First-principles data

DFT-HSE06 predicts that TiNbCN [R-3m, #166] (remark: doubtful: it includes the strain energy of another functional's geometry) has a formation energy per atom of -1.2 eV/atom.
MACE-MPA-0 (machine-learned potential) predicts that NbNiSi [I4/mmm, #139] has a second-order elastic constant C44 of 88.64 GPa, a νH of 0.309, a longitudinal sound speed in the polycrystalline material of 6.717 km s⁻¹, a S-wave velocity of the polycrystalline material of 3.529 km s⁻¹ and a Debye temperature derived from elastic moduli of 492.1 K.
DFT-PBEsol predicts that Ba2AgCuSb2 [P-6m2, #187] (constrained to the Ba2AgCuAs2 lattice) (remark: without LO-TO splitting) has a highest Γ-point phonon frequency of 234 cm⁻¹.
DFT-r2SCAN predicts that AgAlSeS [Cc] has an εs of 8.
DFT-r2SCAN gives dimanganese nitride [Pnnm, #58] (remark: without LO-TO splitting) a highest Γ-point phonon frequency of 538 cm⁻¹.
r²SCAN+D3(BJ) gives SiSSe [C2/m] (-3% biaxial strain in the (001) plane) an average volume per atom of 25 Å^3/atom.
DFT-PBEsol predicts that vanadium diboride [R-3m, #166] has an average volume per atom of 9 Å^3/atom. In experiments on VB2 (P6/mmm), the volume is 7.93 Å³/atom (295 K, diffraction).
vdW-DF-cx predicts that Ti [P6/mmm] (-1.2% uniaxial strain along [1-100]) (remark: doubtful: the average over energy may be far from the value at the Fermi level itself, and can even change the other way) has a DOS within ~0.2 eV of EF of 1.006 states/eV per atom.
WC predicts that NbCo4Al [F-43m] has a DOS within ~0.2 eV of EF of 1.241 states/eV per atom.
DFT-r2SCAN predicts that SrNbNO2 [I4cm, #108] (ε_[110] = -1%, uniaxial) has an average volume per atom of 13 Å^3/atom.
M05-2X gives CsMg2Cd2As3 [P4mm, #99] a theoretical direct gap Eg,dir of 3.826 eV.
BEEF-vdW predicts that InGaAl4N2As4 [Cm, #8] (remark: doubtful: it includes the strain energy of another functional's geometry) has a formation energy per atom of -0.3 eV/atom.
DFT-PBEsol predicts that CdZn4Te5 [Imm2] has a lowest zone-center optical phonon frequency (negative if imaginary) of 35.72 cm⁻¹.
r²SCAN+rVV10+SOC gives Be2Ge2P3Sb [C2] an average volume per atom of 19 Å^3/atom.
SevenNet-l3i5 (machine-learned potential) gives pyrochlore calcium pyrotantalate a formation energy per atom of -3.0 eV/atom.
PET-OMat-S (machine-learned potential) gives AlHfZn [I4mm, #107] (remark: without LO-TO splitting) a highest Γ-point phonon frequency of 266 cm⁻¹.
DFT-PBEsol gives NiAs-type titanium monosulfide (biaxial ε∥ = -0.8%, (10-10) plane) (remark: without LO-TO splitting) a highest Γ-point phonon frequency of 370 cm⁻¹.
BLYP predicts that MoRu3RhAl3 [Amm2, #38] has a formation energy per atom of -0.6 eV/atom.
DFT-PBEsol gives Sc2Ag3 [I4/mmm, #139] (external pressure of 2.5 GPa) a lowest zone-center optical phonon frequency (negative if imaginary) of 96.86 cm⁻¹.
PET-OMat-S (machine-learned potential) predicts that In2Ga5P3As4 [R3m, #160] has a second-order elastic constant C44 of 32.31 GPa, a νH of 0.251, a Vickers hardness (empirical model) of 5.453 GPa, a longitudinal sound speed in the polycrystalline material of 4.771 km s⁻¹, a S-wave velocity of the polycrystalline material of 2.751 km s⁻¹ and a Debye temperature derived from elastic moduli of 314.7 K.
PET-MAD-S 1.6 (machine-learned potential) predicts that MgLaY [I4mm, #107] (+1.12% [110]/[001] shear strain) (remark: without LO-TO splitting) has a highest Γ-point phonon frequency of 213 cm⁻¹.
MACE-MPA-0 (machine-learned potential) gives C40 vanadium disilicide [P6_222, #180] an average volume per atom of 13 Å^3/atom. When it is measured, the volume is 12.82 Å³/atom (diffraction).
mBEEF gives Ca2IrPtN2 [Pmmm] an average volume per atom of 17 Å^3/atom.
r²SCAN+rVV10 predicts that PtPd2Au [P4/mmm, #123] has a DOS within ~0.2 eV of EF of 1.119 states/eV per atom and an average band velocity magnitude at EF of 3.509 10⁵ m/s.
DD-PBE0 gives CsLuSeTe [R3m, #160] a theoretical direct gap Eg,dir of 2.546 eV.
DFT (LDA) gives ordered Si0.25Ge0.75 [Imm2, #44] (remark: doubtful: it includes the strain energy of another functional's geometry) a mixing energy relative to Si and Ge in the P63/mmc structure of 10.66 meV atom⁻¹.
SevenNet-l3i5 (machine-learned potential) gives Sr2Zn3CdO6 [C2, #5] an isotropic shear modulus μ (Hill approximation) of 39.63 GPa, a Hill Young's modulus EH of 105.8 GPa, a νH of 0.335, a longitudinal sound speed in the polycrystalline material of 5.197 km s⁻¹, a S-wave velocity of the polycrystalline material of 2.591 km s⁻¹ and a Debye temperature derived from elastic moduli of 362.7 K.
DFT-HSE06 gives CaLaMg4 [Immm, #71] (remark: without LO-TO splitting) a highest Γ-point phonon frequency of 236 cm⁻¹.
OFR2 predicts that CrNi5 [Cmmm] (on the lattice of WNi5) has a DOS within ~0.2 eV of EF of 1.446 states/eV per atom, a DOS spin polarization near EF of 2.45 % and a maximum spin magnetic moment on a single atom of 2.321 μ_B.
r²SCAN+rVV10 predicts that CoNi2IrAl4 [Pmmm, #47] has a DOS within ~0.2 eV of EF of 0.444 states/eV per atom.
MGGAC gives TaRhCo [P6_3/mmc, #194] (biaxial ε∥ = +1.5%, (0001) plane) a theoretical E_gap of 0.0 eV.
rVV10 predicts that LaHf2Ga2 [I4/mmm, #139] (remark: doubtful: it includes the strain energy of another functional's geometry) has a formation energy per atom of -0.3 eV/atom.